Simulation summary

cubic Laves phase SrRh2 by PET-OMat-S (machine-learned potential) → V/N 19 Å³/atom
rhodium metal by r²SCAN → V/N 14 Å³/atom; vs measured: volume 13.75 Å³/atom (diffraction)
trigonal CaZn2Sb2 (space group P-3m1), under biaxial strain of -0.5% in the (0001) plane by optB86b-vdW → V/N 25 Å³/atom; vs measured: unstrained CaZn2Sb2 (P-3m1): volume 25.50 Å³/atom (diffraction)
hexagonal TiNb2N3 (space group P-6m2) by r²SCAN → V/N 10 Å³/atom
NaCuO2 (space group C2/m) by GGA-PBEsol → V/N 12 Å³/atom; vs measured: volume 11.45 Å³/atom (diffraction)
tetragonal TaHfN (space group P4/nmm) by r²SCAN → V/N 14 Å³/atom
rock salt scandium mononitride (space group Fm-3m) by GGA-PBE → V/N 11 Å³/atom; vs measured: volume 11.46 Å³/atom (diffraction)
cubic K3AgBr4 (space group Pm-3m) by GGA-PBE → V/N 34 Å³/atom
tetragonal WTi3 (space group P4/mmm) by r²SCAN → V/N 17 Å³/atom
AgCd (space group Pm-3m) by RPBE → V/N 20 Å³/atom; vs measured: volume 18.46 Å³/atom (diffraction)
iridium by r²SCAN → V/N 14 Å³/atom; vs measured: volume 14.15 Å³/atom (diffraction)
AuCu3-type YIn3 (space group Pm-3m) by vdW-DF-C09 → V/N 24 Å³/atom; vs measured: volume 24.33 Å³/atom (diffraction)
NbHfCN (space group P4/mmm) by AM05 → V/N 11 Å³/atom
L12 Pt3Pb (space group Pm-3m) by vdW-DF → V/N 19 Å³/atom; vs measured: volume 16.71 Å³/atom (diffraction)
stishovite (silicon dioxide) (space group P42/mnm) by r²SCAN → V/N 8 Å³/atom; vs measured: volume 7.75 Å³/atom (diffraction)
O3-NaCoO2 (space group R-3m) by GGA-PBE → V/N 10 Å³/atom